Computed values

GFN1-xTB (tight binding) run on β-silicon nitride, +4.5% shear strain between [0001] and [11-20] finished: calculated smallest direct gap = 5.178 eV [measured: unstrained Si3N4 (cubic spinel, Fd-3m): band gap 4.8 eV (powder, soft X-ray absorption and emission spectroscopy)]
DFT (PBE) run on Fe2AsBr in P-6m2, at 10 GPa finished: density of states within about 0.2 eV of the Fermi level = 0.848 states/eV per atom, mean Fermi velocity = 2.411 10⁵ m/s, spin polarisation near the Fermi level = -54.30 %, largest spin moment on one atom = 2.121 μB
DFT (PBEsol) run on Heusler TmAu2In in Fm-3m finished: magnetic moment = 0.35 μB/atom
MACE-MPA-0 (machine-learned potential) run on SrPbRhO4 in I4mm finished: volume = 14.4 Å³/atom
PET-MAD-S 1.6 (machine-learned potential) run on ordered Hf0.75Zr0.25O2 in I-42m, +3% biaxial strain in the (100) plane, other dimensions held finished: energy relative to the unstrained cell = 25.22 meV/atom, mean in-plane stress, positive in tension = 10.45 GPa
HSE06@PBE run on SnSSe, sheet, +6% biaxial strain in its plane (remark: doubtful) finished: electron affinity = 5.20 eV
PBE+D3(BJ) run on Sb2Se2Te in R-3m finished: density = 6.299 g/cm³, mean distance to the nearest neighbour = 2.879 Å, lattice constant a = 4.110 Å, lattice constant c = 28.60 Å, mean distance from the Sb site to its 3 nearest neighbours = 2.816 Å [measured: a = 4.115 Å (tetradymite type)]
SevenNet-l3i5 (machine-learned potential) run on SnO, sheet, +2% biaxial strain in its plane finished: energy relative to the unstrained cell = 6.447 meV/atom, mean in-plane stress, positive in tension = 1.315 N/m
r2SCAN meta-GGA run on hcp Sc in P63/mmc finished: density of states within about 0.2 eV of the Fermi level = 1.928 states/eV per atom
DFT (PBE) run on lead(II) selenide (PbSe) in Fm-3m, on the lattice of PbS finished: shear modulus (Hill average) = 33.17 GPa, Young's modulus (Hill average) = 86.27 GPa, elastic constant C11 = 182.3 GPa, elastic constant C12 = 16.96 GPa, elastic constant C44 = 16.03 GPa, Poisson's ratio (Hill average) = 0.300 [measured: unstrained PbSe (Fm-3m): Young's modulus 64.8 GPa, Poisson's ratio 0.29 (300 K, from measured sound speeds, ultrasonic pulse-echo); unstrained PbSe (rock salt, Fm-3m): shear modulus 25.3 GPa (ultrasonic sound velocity), C11 123.7 GPa (298 K), C12 19.8 GPa (195.8 K), C44 15.9 GPa (298 K)]
DFT (PBE) run on BaCrS2 in P4/nmm finished: magnetic moment = 0.99 μB/atom
SevenNet-l3i5+D3(BJ) (machine-learned potential) run on Sr3In3Si2TaO14 in P321 finished: volume = 14.6 Å³/atom